First-principles data

Within GGA-PBEsol, Heusler ScCu2Ga (space group Fm-3m) is found to have an a of 6.097 angstrom. Experimentally, it has a = 6.158 Å (diffraction).
Within r²SCAN, h-BN-like AlN with 33.3% Lu substitution on the cation sublattice, layers constrained to be planar (stress-free, one quasi-random Al32Lu16N48 cell) (remark: not checked against measurements) is found to have a lattice constant a of 3.486 angstrom and a cell length c of 4.457 angstrom.
Within DFT-LDA, gallium-doped wurtzite Al0.67Sc0.33N (16.7% of cation sites) ((0001) film at -1% biaxial strain, one quasi-random Al24Sc16Ga8N48 cell) (remark: not checked against measurements) is found to have a lattice constant a of 3.217 angstrom and a cell length c of 5.050 angstrom.
perovskite SrSnO3 ((001) film at -2% biaxial strain, space group P21/m, pseudocubic axes a ≤ b) was studied in r2SCAN+rVV10 (remark: not checked against measurements), where its a equals 3.957 angstrom, its b-axis length equals 3.957 angstrom, its unit-cell dimension c equals 4.114 angstrom, its Vf.u. equals 64.41 Å^3, its avg. ∠M–X–M (X = anion linking MX₆ octahedra) equals 158.1 deg and its maximum lattice angle deviation from 90° equals 0.2 deg.
gadolinium-doped wurtzite Al0.67Sc0.33N (16.7% of cation sites) (stress-free, one quasi-random Al24Sc16Gd8N48 cell) was studied in GGA-PBEsol (remark: not checked against measurements), where its lattice constant a equals 3.408 angstrom and its cell length c equals 5.019 angstrom.
cubic rocksalt (B1) AlN with beryllium and hafnium substituting 16.7% and 16.7% of the cations, respectively (stress-free, one quasi-random Al32Be8Hf8N48 cell) was studied in DFT-LDA (remark: not checked against measurements), where its lattice constant a equals 4.113 angstrom.
a perovskite (SrHfO3)_8 cell with 1 O missing and Ga occupying 2 of the Hf positions (lowest arrangement found, stress-free, space group Amm2, pseudocubic axes a ≤ b ≤ c) was studied in DFT-LDA (remark: not checked against measurements; its symmetry isn't settled), where its a equals 3.987 angstrom, its b-axis length equals 3.987 angstrom, its unit-cell dimension c equals 3.997 angstrom, its Vf.u. equals 63.53 Å^3, its avg. ∠M–X–M (X = anion linking MX₆ octahedra) equals 159.1 deg and its maximum lattice angle deviation from 90° equals 0.1 deg.
calcium- and tin-codoped wurtzite AlN, with 12.5% and 12.5% of cation sites occupied, respectively (stress-free, one quasi-random Al36Ca6Sn6N48 cell) was studied in r²SCAN (remark: not checked against measurements), where its lattice constant a equals 3.242 angstrom and its cell length c equals 5.156 angstrom.
zb-Al0.75Sc0.25N with 12.5% of the cations replaced by Ca and 4.17% of the N sites left vacant for charge compensation (stress-free, one quasi-random Al30Sc12Ca6N46 cell) was studied in r2SCAN+rVV10 (remark: not checked against measurements), where its lattice constant a equals 4.584 angstrom.
Within DFT-LDA, wz-AlN containing Mg and Zr at overall cation-site fractions of 12.5% and 12.5%, with both dopants limited to every other (0001) cation layer (stress-free, Al36Mg6Zr6N48 cell) (remark: not checked against measurements) is found to have a lattice constant a of 3.181 angstrom and a cell length c of 5.023 angstrom.
Within GGA-PBEsol, polar orthorhombic (Pca21) HfO2 with In on 3.12% of the cation sites and Nb on 3.12% of the cation sites (stress-free, one quasi-random Hf30InNbO64 cell) (remark: not checked against measurements) is found to have a lattice constant a of 5.230 angstrom, a b-axis lattice constant of 5.017 angstrom and a cell length c of 5.043 angstrom.
Within GGA-PBEsol, rock-salt HfN (space group Fm-3m) is found to have an a of 4.5019 angstrom. When it is measured, a = 4.5 Å (NaCl type).
Within r²SCAN, Sr2Rh (space group Fm-3m) (remark: the lattice has imaginary phonons at 295 K in one or more functionals) is found to have an a of 7.287 angstrom.
Within r2SCAN+rVV10, the RP-type layered perovskite Sr2TiO4 ((001) film at +2% biaxial strain, space group I4/mmm, the ideal Ruddlesden-Popper cell's axes a ≤ b) (remark: not checked against measurements) is found to have an a of 3.953 angstrom, a b-axis length of 3.953 angstrom, a unit-cell dimension c of 12.396 angstrom, a Vf.u. of 96.87 Å^3 and an avg. ∠M–X–M (X = anion linking MX₆ octahedra) of 180.0 deg.
Within GGA-PBEsol, LuTl3 (space group Pm-3m) is found to have an a of 4.647 angstrom. When it is measured, a = 4.653 Å (diffraction).
polar orthorhombic (Pca21) ZrO2 with In on 6.25% of the cation sites and compensating vacancies on 1.56% of the O sites ((111) film at -2% biaxial strain, one quasi-random Zr30In2O63 cell) was studied in GGA-PBEsol (remark: not checked against measurements), where its lattice constant a equals 5.219 angstrom, its b-axis lattice constant equals 5.026 angstrom and its cell length c equals 5.060 angstrom.
tantalum-doped, titanium-deficient rutile TiO2 (4 Ta_Ti and 1 Ti vacancy per 16-formula-unit supercell) (lowest arrangement found, stress-free, space group F222, the ideal rutile cell's axes a ≤ b) was studied in DFT-LDA (remark: not checked against measurements; the rutile cell can't hold a distortion that may lower it), where its a equals 4.612 angstrom, its b-axis length equals 4.612 angstrom, its unit-cell dimension c equals 2.939 angstrom, its Vf.u. equals 31.25 Å^3 and its maximum lattice angle deviation from 90° equals 0.5 deg.
Within r2SCAN+rVV10, layered hexagonal (held flat) AlN with Sc on 8.33% of the cation sites (clamped to the wurtzite phase's (0001) plane at 0% biaxial strain, one quasi-random Al44Sc4N48 cell) (remark: not checked against measurements) is found to have a lattice constant a of 3.142 angstrom and a cell length c of 4.416 angstrom.
Within GGA-PBEsol, wurtzite Ga0.75Sc0.25N with O on 12.5% of the anion sites and compensating vacancies on 4.17% of the cation sites (stress-free, one quasi-random Ga34Sc12N42O6 cell) (remark: not checked against measurements) is found to have a lattice constant a of 3.283 angstrom and a cell length c of 5.171 angstrom.
Within r2SCAN+rVV10, a rutile (110) TiO2/SnO2 SL (3 and 1 cation planes in turn, stress-free, space group P1, the ideal rutile cell's axes a ≤ b) (remark: not checked against measurements; the rutile cell can't hold a distortion that may lower it) is found to have an a of 4.639 angstrom, a b-axis length of 4.644 angstrom, a unit-cell dimension c of 3.017 angstrom, a Vf.u. of 32.50 Å^3 and a maximum lattice angle deviation from 90° of 0.7 deg.
Within r²SCAN, h-BN-like GaN with 16.7% B substitution on the cation sublattice, layers constrained to be planar (clamped to the wurtzite phase's (0001) plane at +1% biaxial strain, one quasi-random Ga40B8N48 cell) (remark: not checked against measurements) is found to have a lattice constant a of 3.107 angstrom and a cell length c of 5.303 angstrom.
Within r²SCAN, O-doped wurtzite AlN with O on 6.25% of anion sites and charge-compensating vacancies on 2.08% of cation sites ((0001) film at -2% biaxial strain, Al47N45O3 cell) (remark: not checked against measurements) is found to have a lattice constant a of 3.046 angstrom and a cell length c of 5.022 angstrom.
Within DFT-LDA, perovskite-type CaTiO3 with 2 La and 1 vacancy, both on the Ca sublattice, per 8 formula units (lowest arrangement found, stress-free, space group Pmm2, pseudocubic axes a ≤ b ≤ c) (remark: not checked against measurements) is found to have an a of 3.778 angstrom, a b-axis length of 3.790 angstrom, a unit-cell dimension c of 3.825 angstrom and a Vf.u. of 54.78 Å^3.
Within DFT-LDA, h-BN-like GaN with 25% In substitution on the cation sublattice, layers constrained to be planar (stress-free, one quasi-random Ga36In12N48 cell) (remark: not checked against measurements) is found to have a lattice constant a of 3.378 angstrom and a cell length c of 4.763 angstrom.
Within r²SCAN, EuGe2-type calcium disilicide is found to have an a of 3.883 angstrom and a cell length c of 4.919 angstrom. In experiments on CaSi2 (P-3m1), a = 3.85, c = 5.2 Å (diffraction).
Within HSE, wurtzite AlN with Mg and Zr substituting for 25% and 25% of all cations, respectively, and occupying entire [0001] cation columns (stress-free, Al24Mg12Zr12N48 cell) (remark: not checked against measurements) is found to have a lattice constant a of 3.332 angstrom and a cell length c of 4.975 angstrom.
Nb3Se4 (space group P63/m) was studied in r²SCAN, where its a equals 10.123 angstrom and its cell length c equals 3.476 angstrom. Measurements on it find a = 10.012, c = 3.471 Å (Nb3Te4 type).
Within r²SCAN, a random zinc-blende InP0.25As0.75 alloy is found to have a lattice constant a of 6.059 angstrom, an As-In bond length (average) of 2.640 angstrom and an In-P bond length (average) of 2.575 angstrom.
anatase (TiO2)_8 containing 1 substitutional C at Ti positions (stress-free, space group P1, the ideal anatase cell's axes a ≤ b) was studied in DFT-LDA (remark: not checked against measurements), where its a equals 3.724 angstrom, its b-axis length equals 3.781 angstrom, its unit-cell dimension c equals 9.416 angstrom, its Vf.u. equals 33.13 Å^3 and its maximum lattice angle deviation from 90° equals 1.4 deg.
zincblende GaN with 20.8% Sc cation substitution (stress-free, one quasi-random Ga38Sc10N48 cell) was studied in DFT-LDA, where its lattice constant a equals 4.529 angstrom.
rutile-phase TiO2 ((101) film at +1% biaxial strain, space group P1, the ideal rutile cell's axes) was studied in GGA-PBEsol (remark: not checked against measurements; its symmetry isn't settled), where its a equals 4.620 angstrom, its b-axis length equals 4.639 angstrom, its unit-cell dimension c equals 2.934 angstrom, its Vf.u. equals 31.43 Å^3 and its maximum lattice angle deviation from 90° equals 0.8 deg.
Within r2SCAN+rVV10, La-doped polar orthorhombic Hf0.5Zr0.5O2 (Pca2₁) with La on 12.5% of cation sites and charge-compensating vacancies on 3.12% of O sites ((111) film at 0% biaxial strain, one quasi-random Hf14Zr14La4O62 cell) (remark: not checked against measurements) is found to have a lattice constant a of 5.274 angstrom, a b-axis lattice constant of 5.125 angstrom and a cell length c of 5.171 angstrom.